Computed values

| formula | space group | system | measured | method | remark | result |
|---|---|---|---|---|---|---|
| MgIn3 | Pm-3m | - | - | r²SCAN | - | density 6.30 g/cm³; cohesive energy 2.30 eV/atom; states at Fermi level 0.32 per eV per atom |
| Mn2Fe3F15 | C2 | - | - | r2SCAN+U | - | largest atomic moment 4.08 μB; magnetisation 0.00 T; lead of parallel spins over the best other order -77 meV per magnetic atom |
| EuPdTl2 | Cmcm | - | - | PBE | - | largest atomic moment 6.80 μB; magnetisation 0.80 T; size of the spin polarisation at Fermi level 34 %; lead of parallel spins over the best other order 2 meV per magnetic atom |
| AlUSi | I$\bar{4}$m2, #119 | - | - | r²SCAN | the magnetic order is undecided | net magnetic moment 0.0 μB per atom |
| ordered Ga$_{0.25}$Al$_{0.75}$P | P6$_{3}$mc, #186 | - | - | r2SCANh | - | net magnetic moment 0.0 μB per atom |
| Cu2Mn3O8 | C2/m | - | volume 10.04 Å³/atom (diffraction) | PBE+U | - | volume 11 Å³ per atom |
| Pt$_{2}$FeLi | Cmmm, #65 | - | - | r²SCAN | - | largest atomic moment 3.36 μB; magnetisation 0.00 T; size of the spin polarisation at Fermi level 0.0 %; lead of parallel spins over the best other order -161 meV per magnetic atom |
| TiCr$_{2}$MnS$_{6}$ | R3, #146 | - | - | r²SCAN | - | density 3.75 g/cm³; cohesive energy 4.40 eV/atom |
| Bi$_{2}$LuO$_{4}$Br | P4/mmm, #123 | - | - | vdW-DF-cx | - | net magnetic moment 0.0 μB per atom |
| NaPF6 | P21/c | - | - | HSE06 | - | calculated band gap 10.1 eV |
| MnNiTe$_{2}$ | P$\bar{3}$m1, #164 | double counting: fixed, kelvin: 600 | - | PBEsol+DMFT at 600 K with a fixed double counting, paramagnetic | - | paramagnet's gap by DMFT 0.0 eV; paramagnet's largest lasting local moment along one axis by DMFT 3.9 μB; largest instantaneous local moment along one axis by DMFT 3.97 μB |
| YNiIn2 | Cmcm | - | - | r²SCAN | - | bulk modulus 89 GPa |